First-principles data

We ran r2SCAN+rVV10 on LiVF3 (space group Fdd2) and found that its theoretical density is 3.49 g/cc and its energy of cohesion is 4.89 eV/atom.
Experimentally, V2O5 (Pmmn) has a smallest direct gap of 2.3 eV (powder, diffuse reflectance). When V$_{2}$O$_{5}$ (space group P$\bar{3}$m1, no. 164) is calculated with DFT (r2SCAN), the calculated direct band gap is 2.26 eV.
We ran an optimally tuned hybrid with spin-orbit coupling on tetragonal Na$_{3}$SbS$_{4}$ and found that its calculated VBM–CBM gap is 3.92 eV.
We ran r2SCAN+U fit to orders on CsCo$_{2}$F$_{7}$ (space group P4/mmm, no. 123) and found that its width of the magnon spectrum from mapping the energies of magnetic orders onto a spin model is 85 meV, its θ$_{CW}$ (fit to energies of magnetic configurations) is -690 K, its spin-wave velocity v$_{sw}$ from exchange constants fitted to different magnetic orders is 31.3 km/s and its mean-field T_N from exchange constants fitted to magnetic orderings is 656 K.